crystal, symmetry, system, functional, remark, result, measured
ordered Sn0.5Si0.5O2, "P321, no. 150", -, PBE, -, hole conductivity effective mass (directional harmonic mean) 1.461 m_e, -
Ni2PtCo2, "R3m, no. 160", "biaxial ε_∥ = +2.4%, (0001) plane", LDA (VWN), -, density of electronic states g(E) within roughly 0.2 eV on either side of the Fermi level 1.304 states/eV per atom; spin polarization around the Fermi energy -73.17 %; max. atomic spin moment m_s 1.776 μB, -
β-quartz silicon dioxide, -, -, r²SCAN, -, V/N 13.6 Å^3/atom, volume 13.23 Å³/atom (diffraction)
AgAl, R-3m, -, PBE, -, V/N 17.0 Å^3/atom, -
TaNbP2, Cm, -, MACE-MPA-0 (machine-learned potential), -, isotropic shear modulus μ (Hill approximation) 112.5 GPa; VRH-averaged elastic modulus E 282.5 GPa; isotropic Poisson ratio (VRH) 0.256; v_L (polycrystal) 6.167 km s⁻¹; v_t (polycrystal) 3.533 km s⁻¹; Debye temperature from elastic constants 469.0 K, -
Re2KS6, "Fd-3m, no. 227", external pressure of 8 GPa, CHGNet 0.3.0 (machine-learned potential), -, V/N 21.7 Å^3/atom, -
MoZr2Ti2C5, "R3m, no. 160", "biaxial ε_∥ = +1.5%, (0001) plane", PBEsol, -, V/N 11.2 Å^3/atom, -
copper monoselenide (CuSe), "P4/nmm, no. 129", uniaxial strain ε = -0.75% along [100], PBE+D3(BJ), without LO-TO splitting, ω_max(Γ) 240 1/cm, "unstrained CuSe (hexagonal CuSe, P63/mmc): highest zone-centre phonon 262 cm⁻¹ (powder, micro-Raman spectroscopy)"
Cu2CoAl, P3m1, -, PET-OMat-S (machine-learned potential), -, compression modulus 135 GPa, -
Al3PAs2, I-4m2, +3.6% uniaxial strain along [001], SCAN, -, V/N 22.3 Å^3/atom, -
manganese tetraphosphide (MnP4), "I4/mmm, no. 139", initialized in the I4/mmm phase, PBEsol, not the ground state, heat of formation 0.10 eV/atom, -
Co4WTi, "F-43m, no. 216", "biaxial ε_∥ = +0.75%, (111) plane", EAM (force field), -, strain energy per atom 1.469 meV/atom; ⟨σ_∥⟩ (tension positive) 2.399 GPa, -
RuHfSn2O6, "C2/m, no. 12", -, PBE, -, net magnetic moment μ 0.20 μB per atom, -
L12 AlPt3, -, -, PBE, without LO-TO splitting, ω_max(Γ) 206 1/cm, -
NiCoFe2, "P2/m, no. 10", -, WC, -, density of electronic states g(E) within roughly 0.2 eV on either side of the Fermi level 0.971 states/eV per atom; Fermi velocity averaged over the Fermi surface 2.629 10⁵ m/s; spin polarization around the Fermi energy -65.04 %; max. atomic spin moment m_s 2.628 μB, -
ordered Ba0.5Ca0.5TiO3, "Imm2, no. 44", uniaxial strain ε = -3% along [100], PBE, -, unit cell dimension a 5.460 Å; cell parameter along the b axis 7.917 Å; c-axis length 5.763 Å; mass per unit volume 4.921 g/cc; mean nearest-neighbor separation 2.019 Å; minimum distance from Ti to its nearest neighbors 1.847 Å, -